Compound; Symmetry; Case; Functional; Remark; Result; measured
SnHgSe; Cmme; Se_Sn^0 defect, supercell size: 24 atoms, reference: pure elements; TM; doubtful: it includes the strain energy of another functional's geometry; defect formation energy 1.7 eV; -
NiAuSn4; P4/mmm; -; r²SCAN; -; atomic volume 23 Å^3/atom; -
Mo3WS4Se4; Pmm2; Se_Mo^0 defect (site 1 of 3), supercell size: 24 atoms, reference: pure elements; optB88-vdW; doubtful: it includes the strain energy of another functional's geometry; defect formation energy 6.4 eV; -
As2Se3; -; Si_As defect (6-fold site) in a sheet, 25% Si substitution; r²SCAN; -; "theoretical widest DOS gap near the Fermi level EF 0.457 eV; theoretical highest occupied to lowest unoccupied eigenvalue gap 0.000 eV"; -
CdZn2Te3; Cmc2_1; (100)-oriented surface, film 6.6 angstroms in thickness; HISS; -; electron affinity (EA) 3.2 eV; -
Al2VO5; Cmcm; (001) surface, 4.8 Å film; r2SCAN+D3(BJ)-ATM; -; electron affinity (EA) 3.9 eV; -
ZnHg2STe2; P3m1; -; PET-MAD-S 1.6 (machine-learned potential); -; atomic volume 30 Å^3/atom; -
Co4LaCaGe4; P4/mmm; (101)-oriented surface, film 7.4 angstroms in thickness; r²SCAN; -; γ_surf 1.5 J/m^2; -
Pb3S2Se; Immm; -; PET-OMat-S (machine-learned potential); -; K0 50 GPa; -
PdRh2; I4/mmm; Ru_Rh defect, sublattice concentration 1/18; OFR2; doubtful: it includes the strain energy of another functional's geometry; energy of substitution 0.0 eV; -
CdKSbCl6; P312; (11-20)-oriented surface, film 10.3 angstroms in thickness; N12-SX; -; theoretical Eg^dir 4.262 eV; -
WCaO4; I4_1/amd; (100)-oriented surface, film 3.7 angstroms in thickness; r²SCAN; -; E_vac − E_VBM 7.8 eV; -
Co2Pd2Ni; I4mm; -; MACE-MPA-0 (machine-learned potential); -; "C44 108.4 GPa; Poisson's ratio (Voigt–Reuss–Hill average) 0.320; polycrystalline longitudinal sound velocity 5.313 km s⁻¹; transverse elastic wave velocity in the polycrystal 2.735 km s⁻¹; Debye temperature derived from elastic moduli 389.2 K"; -
ordered Sn0.375Si0.125Ge0.5; Cm; V_Ge^0 defect (site 1 of 8), supercell size: 48 atoms; r²SCAN; doubtful: a label or description may not fit the structure that was computed; N(E) within ~0.4 eV of EF 0.160 states/eV per atom; -
AgCs2F5; P4/mmm; V_Ag^0 defect, supercell size: 32 atoms, reference: pure elements; r2SCAN+D4; -; defect formation energy 5.4 eV; -
ScRhCoSi2; I-4m2; -; PET-OMat-S (machine-learned potential); without LO-TO splitting; highest-frequency Γ mode without LO–TO splitting 484 cm⁻¹; -
Ga2Fe3; R-3m; (11-20)-oriented surface, film 6.1 angstroms in thickness; HSE12; doubtful: it includes the strain energy of another functional's geometry; γ_surf 1.3 J/m^2; -
TiNi4; I4/m; -; HSE; -; K0 204 GPa; -
Ni8ZrLaB2; P6/mmm; La_Ni^0 defect (6-fold site), supercell size: 36 atoms, reference: pure elements; vdW-DF; doubtful: it includes the strain energy of another functional's geometry; defect formation energy 3.1 eV; -
AuAgCl4; C2/c; -; HSE06+D3; -; theoretical band gap 2.1 eV; -
LaO; I-43m; (110)-oriented surface, film 10.5 angstroms in thickness; HSE; -; E_vac − EF 2.3 eV; -
InAgAu; I4mm; -; r2SCAN+SOC; doubtful: it includes the strain energy of another functional's geometry; heat of formation -0.1 eV/atom; -
Y8CSe3S4; R-3m; V_S^0 defect (site 2 of 2), supercell size: 32 atoms, reference: pure elements; MS0; doubtful: it includes the strain energy of another functional's geometry; defect formation energy 4.4 eV; -
Al2Pt; -; film, in (311) orientation,, t ≈ 7 Å, outermost Al atoms replaced with Ni; HSE; -; N(E) within ~0.2 eV of EF 0.292 states/eV per atom; -
double perovskite UMgBa2O6; -; Pb_Mg defect, sublattice concentration 1/4; DSH; doubtful; theoretical widest DOS gap near the Fermi level EF 3.283 eV; -
Pt4Ag5; I4/mmm; neutral Ag-on-Pt antisite, 27-atom cell, Ag-rich; optB88-vdW; doubtful: it includes the strain energy of another functional's geometry; defect formation energy -0.1 eV; -
BiCdKCl6; P312; -; AM05; -; electron effective mass m* 1.22 m_0; -
Sc5SiSe4; -; film, in (100) orientation,, t_film ≈ 9 Å, surface ∥ parent {310}_cubic, outermost Se → S; HSE12s; doubtful; E_vac − EF 2.8 eV; -
Hf2CN4; P-3m1; (10-11) surface, 5.7 Å film; HSE; -; γ_surf 0.9 J/m^2; -
VCs2F4; I4/mmm; (001)-oriented surface, film 7.3 angstroms in thickness; vdW-DF2; not the ground state; E_vac − EF 1.8 eV; -
perovskite CrInO3; -; -; HISS; not the ground state; maximum atom-resolved spin moment 2.615 μ_B; ordered moment 2.5 μB (for Cr, at 1.5 K, by neutron diffraction, on a polycrystal)
InMg2SbN4; Pmn2_1; Cu_Mg defect, sublattice concentration 1/8; r²SCAN; -; "length of lattice vector a 6.791 Å; cell length b 5.941 Å; cell parameter along the c axis 5.500 Å; average distance from the impurity site to the 4 nearest atoms 2.055 Å; volumetric strain based on volume per atom -0.385 %"; -